DFT results

Calculations on Ga2InB2Sb5 (R3m, #160) (pressurized to 1.5 GPa) with DFT-LDA yield a V/N of 24.3 Å³ per atom.
With rev-vdW-DF2, we obtain for Sn4SSe3 (R-3m, #166) a V/N of 27.7 Å³ per atom.
With r2SCAN+D3(BJ)-ATM, we obtain for Al3CuTi2 (R-3m, #166) a V/N of 14.9 Å³ per atom.
With DFT-LDA, we obtain for ZrSHCl (R3m) (-2.4% uniaxial strain along [1-100]) a V/N of 15.6 Å³ per atom.
With DFT (r2SCAN), we obtain for Be4CdS2Se3 (Imm2, #44) (ε_[010] = -3%, uniaxial) a V/N of 17.7 Å³ per atom.
With AM05, we obtain for AgPt (Pm-3m, #221) a V/N of 15.7 Å³ per atom.
With hybrid DFT (HSE06), we obtain for L12 Pt3Hf ((001) plane strained biaxially by -1.5%) a V/N of 15.8 Å³ per atom. In experiments on unstrained Pt3Hf (P63/mmc), the volume is 15.83 Å³/atom (diffraction).
Calculations on Zn3CdMg2O6 (P3m1, #156) with DFT-LDA yield a V/N of 9.7 Å³ per atom.
With DFT (r2SCAN), we obtain for NiRuW2 (Pmm2, #25) (ε_[001] = +1%, uniaxial) a V/N of 14.0 Å³ per atom.
With SevenNet-l3i5 (machine-learned potential), we obtain for SnPbSTe (C2/m, #12) a V/N of 29.6 Å³ per atom.
Calculations on Ir4CaSrGe4 (Cmmm, #65) with DFT (PBEsol) yield a V/N of 18.1 Å³ per atom.
With rev-vdW-DF2, we obtain for Co2CaGe2 (Fmmm, #69) a V/N of 16.1 Å³ per atom.
With DFT (PBEsol), we obtain for Ge3Sn5 (R3m, #160) a V/N of 30.4 Å³ per atom.
With DFT (PBEsol), we obtain for Sn3Si2Ge4C3 (Cm, #8) a V/N of 18.7 Å³ per atom.
Calculations on Ag8TiZrSc2 (I4/mmm, #139) with HSEsol yield a V/N of 17.8 Å³ per atom.
With hybrid DFT (HSE06), we obtain for Ga4TeS3Se2 (Cm, #8) a V/N of 27.5 Å³ per atom.
With DFT (PBEsol), we obtain for Zn4Au2Pt3Rh3 (I4/mmm, #139) a V/N of 14.2 Å³ per atom.
Calculations on HfAgGa (Amm2) with r2SCAN+SOC yield a V/N of 17.8 Å³ per atom.
Calculations on Ru2MgGe2 (I4/mmm, #139) with DFT-LDA yield a V/N of 16.4 Å³ per atom.
Calculations on B2PAs (P-4m2) (-0.75% biaxial strain in the (100) plane) with PET-OMat-S (machine-learned potential) yield a V/N of 12.7 Å³ per atom.
Calculations on 4H-tin disulfide (ε_[11-20] = -1.2%, uniaxial) with rev-vdW-DF2 yield a V/N of 23.0 Å³ per atom.
With HSE12s, we obtain for CoCuTi2 (Imm2) (remark: doubtful: it relaxed to a cell whose proportions differ from the given one's by over 8%) a V/N of 13.7 Å³ per atom.
With DFT (PBEsol), we obtain for Cu2LaP2 (P-3m1, #164) a V/N of 17.8 Å³ per atom.
Calculations on AuTiB (Cmcm, #63) with BEEF-vdW yield a V/N of 12.9 Å³ per atom.
Calculations on GaCuTiSc (P4mm, #99) with DFT-LDA yield a V/N of 15.4 Å³ per atom.
Calculations on Al2CaGe2 (P-3m1, #164) with SevenNet-0 (machine-learned potential) yield a V/N of 22.0 Å³ per atom. Measurements on Al2CaGe2 (P-3m1) find a volume of 21.68 Å³/atom (293 K, diffraction).
With hybrid DFT (HSE06), we obtain for BaRbSb (P63/mmc, #194) a V/N of 40.6 Å³ per atom.
With r2SCAN+SOC, we obtain for RuNi3Nb8 (C2/m, #12) ((001) plane strained biaxially by -3%) a V/N of 15.3 Å³ per atom.
With optB86b-vdW, we obtain for L12 Pt3Ag (Pm-3m) (+2% uniaxial strain along [110]) a V/N of 15.7 Å³ per atom. Experiment gives unstrained Pt3Ag (Pm-3m) a volume of 14.83 Å³/atom (diffraction).
With PET-OMat-S (machine-learned potential), we obtain for In2Ga3BSb6 (Pmm2) a V/N of 29.8 Å³ per atom.
Calculations on B3 beryllium telluride with rMS-RPBEl yield a V/N of 23.0 Å³ per atom.
With DFT (r2SCAN), we obtain for SnNiBaGe2 (I4mm, #107) a V/N of 22.1 Å³ per atom.